| Compound | Symmetry | System | Theory | Remark | Result | observed |
|---|---|---|---|---|---|---|
| AuB | P4/nmm | on the lattice of IrB | PBEsol+SOC | doubtful | average v$_{F}$ 5.759 10⁵ m/s | - |
| PtRhAl$_{2}$ | I-4m2 | with the lattice vectors of PtNiAl$_{2}$ | MS-PBEl | - | electronic DOS in a window of about ±0.2 eV centered on the Fermi energy 0.422 states/eV per atom; average v$_{F}$ 5.775 10⁵ m/s | - |
| SrCaF$_{4}$ | Cmmm | - | DFT (r2SCAN) | - | mean atomic volume 17.6 A^3/atom | - |
| delafossite CuAlO2 | R-3m | +1.6% uniaxial strain along [11-20] | DFT (r2SCAN) | - | static ε$_{r}$ 9.1 | unstrained CuAlO2 (R-3m): static permittivity 5.5 (single crystal, along c, polarized infrared reflectance) |
| SrTiPt2Ga | I-4m2 | -0.5% biaxial strain in the (001) plane | HISS | - | lowest q = 0 optical phonon frequency ν$_{opt}$ (minus sign if imaginary) 95.76 cm⁻¹ | - |
| Mo2NbSb | P42/mmc | - | PET-MAD-S 1.6 (machine-learned potential) | - | E$_{f}$ -0.12 eV per atom | - |
| HfNi$_{6}$Ge | P-6m2 | - | DFT (r2SCAN) | - | E$_{f}$ -0.26 eV per atom | - |
| GeSn$_{5}$C$_{2}$ | Pmm2 | - | hybrid DFT (HSE06) | - | calculated bandgap energy 0.00 eV | - |
| MnPd$_{2}$Pb | Fm-3m | - | r²SCAN+rVV10 | - | total magnetic moment per atom 1.11 μB/atom | - |
| Ba$_{2}$LaZrO$_{6}$ | C2/m | - | PET-MAD-S 1.6 (machine-learned potential) | - | mean atomic volume 16.8 A^3/atom | - |
| IrRhZnGa | F-43m | - | TM | - | mean atomic volume 13.4 A^3/atom | - |
| rock-salt cadmium monoxide | - | +1.2% isotropic strain within the (001) plane | BLYP | - | mean atomic volume 14.3 A^3/atom | unstrained CdO (Fm-3m): volume 12.94 Å³/atom (diffraction) |
| AlLa$_{2}$Y | P4/mmm | - | PET-OMAD-S (machine-learned potential) | doubtful: it relaxed to a cell whose proportions differ from the given one's by over 8% | E$_{f}$ -0.07 eV per atom | - |
| Cs2AcLaTeS3 | Pm | - | MACE-MPA-0+D3(BJ) (machine-learned potential) | - | mean atomic volume 35.1 A^3/atom | - |
| FeCo3Cu2 | P2/m | - | mTASK | - | electronic DOS in a window of about ±0.2 eV centered on the Fermi energy 0.571 states/eV per atom; spin polarization ratio near the Fermi energy -61.52 %; largest single-site spin moment (m$_{max}$) 2.926 μB | - |
| RbNaAu$_{4}$P$_{2}$ | I-4 | - | DFT (r2SCAN) | doubtful | average ε$_{∞}$ 10.34; polarization-averaged long-wavelength refractive index 3.215 | - |